{"formula": "WIF2", "sg": "#63", "xc": "r²SCAN+U+rVV10", "density [g/cm³]": 5.76, "energy above competing phases [meV/atom]": 153}
{"formula": "lithium metaborate", "sg": "#36", "xc": "HSE06", "calculated least direct gap [eV]": 6.99, "density [g/cm³]": 2.14, "energy above competing phases [meV/atom]": 17, "lab value": "LiBO2 (P21/c): optical gap = 7.56 eV (vacuum-UV transmission cutoff); LiBO2 (phase not stated): density = 2.18 g/cm³ (298 K, monoclinic)"}
{"formula": "rock-salt sodium chloride", "sg": "#225", "xc": "LDA", "calculated least direct gap [eV]": 5.08, "lab value": "band gap = 8.8 eV (cubic)"}
{"formula": "NaAgC2", "sg": "#123", "xc": "r²SCAN+rVV10", "volume [Å³ per atom]": 17.9}
{"formula": "MgFe2PdO6", "sg": "#146", "xc": "r²SCAN+U", "calculated band gap [eV]": 1.63}
{"formula": "BiScSe3", "sg": "C2/m", "xc": "r²SCAN+rVV10", "volume [Å³ per atom]": 27.5}
{"formula": "La2BiH3", "sg": "#12", "xc": "HSE06", "calculated band gap [eV]": 0.89}
{"formula": "aluminum phosphide", "sg": "#36", "xc": "r²SCAN", "formation energy [eV per atom]": -0.63, "lab value": "AlP (F-43m): formation enthalpy = -0.8628 eV/atom (single crystal, 298 K)"}
{"formula": "ScHfFe3Ir", "sg": "#186", "xc": "PBE", "volume [Å³ per atom]": 14.6}
{"formula": "ordered AuBr0.5Cl0.5", "sg": "#109", "xc": "r²SCAN+D4", "density [g/cm³]": 7.97, "energy above competing phases [meV/atom]": 9}
{"formula": "NiS4", "sg": "P2/m", "xc": "r²SCAN+rVV10", "density [g/cm³]": 3.57, "energy above competing phases [meV/atom]": 95, "cohesive energy [eV/atom]": 3.62, "states at Fermi level [per eV per atom]": 0.26}
{"formula": "zirconium trichloride", "sg": "#11", "xc": "r²SCAN+D4", "net magnetic moment [μB per atom]": 0.00}
{"formula": "BaZnSi", "sg": "#194", "xc": "r²SCAN+rVV10", "net magnetic moment [μB per atom]": 0.00}
{"formula": "aluminum phosphate", "sg": "#144", "case": "temperature: 1200", "xc": "PET-MAD corrected by r²SCAN", "mean linear thermal expansion from 300 K to 1200 K in dynamics under a potential corrected by DFT [10⁻⁶/K]": -4.0, "largest less least expansion among the cell's axes, from 300 K to 1200 K, in dynamics under a potential corrected by DFT [10⁻⁶/K]": 2.0, "size of the mean linear thermal expansion from 300 to 1200 K [10⁻⁶/K]": 4.0}
{"formula": "LiTiP2Se6", "sg": "C2", "xc": "r²SCAN+rVV10", "volume [Å³ per atom]": 23.4}
{"formula": "Li4BiSe2I3", "sg": "#156", "xc": "r²SCAN+D4", "density [g/cm³]": 4.40, "energy above competing phases [meV/atom]": 22}